First-principles data

HSE06 run on In4NP2Sb (P3m1) finished: volume = 25.0 Å³/atom
OFR2 run on MgAgCuIn (F-43m, #216) finished: volume = 16.9 Å³/atom
PBEsol run on Mg2La2Li2Si3Ge (C2) finished: volume = 20.3 Å³/atom
MS-PBEl run on CrSi2 (P6422) finished: volume = 11.7 Å³/atom; vs lab value: volume 12.02 Å³/atom (diffraction)